DFT results

DFT-LDA gives L10 iron platinum [P4/mmm] (remark: doubtful: it includes the strain energy of another functional's geometry) an E_f of -0.1 eV/atom. Experimentally, FePt (P4/mmm) has a formation enthalpy of -45.9 kJ/mol (give or take 0.02).
r2SCAN meta-GGA gives Cd5SSeTe3 [R3m] (R3m order with 21% unlike pairs) an E_f of -0.6 eV/atom.
DFT-LDA gives InSn [P-6m2] an E_f of 0.0 eV/atom.
r2SCAN meta-GGA predicts that Co3PdNi4 [Cm] (remark: doubtful: it includes the strain energy of another functional's geometry) has an E_f of 0.0 eV/atom.
r2SCAN meta-GGA gives KBaBi [P-62m] an E_f of -0.9 eV/atom.
DFT (PBEsol) gives AgNi4Sn [F-43m] an E_f of 0.0 eV/atom.
DFT (PBEsol) predicts that PbGeIn2F10 [C2] has an E_f of -2.3 eV/atom.
r2SCAN meta-GGA gives Mg3HgZn2S6 [P1] (ordered, space group P1, 47% unlike pairs) (remark: doubtful: it includes the strain energy of another functional's geometry) an E_f of -1.2 eV/atom.
TM gives B4N2PBi [Cm] (remark: doubtful: it includes the strain energy of another functional's geometry) an E_f of 0.1 eV/atom.
HSE06 hybrid DFT predicts that MgCd3Se4 [C2/m] has an E_f of -0.8 eV/atom.
RPA@r2SCAN gives InSbSSe2 [P3m1] an E_f of -0.5 eV/atom.
DFT-LDA predicts that Nb3ReS8 [P-6m2] (remark: doubtful: it includes the strain energy of another functional's geometry) has an E_f of -1.1 eV/atom.
DFT-LDA gives InAl4PSb4 [R3m] (remark: doubtful: it includes the strain energy of another functional's geometry) an E_f of -0.2 eV/atom.
r2SCAN meta-GGA predicts that Mg2GeSn3O6 [Cm] has an E_f of -1.7 eV/atom.
r2SCAN meta-GGA gives NaLi2LaP2 [P-3m1] an E_f of -1.1 eV/atom.
DFT (PBEsol) gives TiWNi2Si2 [P21/m] an E_f of -0.7 eV/atom.
DFT-LDA predicts that beta-tin selenide (remark: doubtful: it includes the strain energy of another functional's geometry) has an E_f of -0.4 eV/atom. Experimentally, it has a formation enthalpy of -94.5 kJ/mol (β, 298 K).
r2SCAN meta-GGA gives Ca2ZnIn2 [C2/m] an E_f of -0.5 eV/atom.
TPSS predicts that CsAuS2 [Cmcm] has an E_f of -0.6 eV/atom.
DFT-LDA gives MgGa2Te4 [I422] an E_f of -0.3 eV/atom.
rev-vdW-DF2 gives NbHfPt2Se8 [C2/m] (remark: doubtful: it includes the strain energy of another functional's geometry) an E_f of -0.7 eV/atom.
SCAN gives BaSi7P10 [P1] (remark: doubtful: it includes the strain energy of another functional's geometry) an E_f of -0.4 eV/atom.
r2SCAN+D3(BJ) gives La2GeCl2 [R-3m] an E_f of -2.0 eV/atom.
optPBE-vdW gives LiTiCoSn [F-43m] an E_f of -0.4 eV/atom.